We ran PBE0 on gamma-GaSe (space group R3m) (-0.8% uniaxial strain along [11-20]) and found that its computed direct band gap is 2.600 eV. Experiment gives unstrained GaSe (R3m) a band gap of 2.0 eV.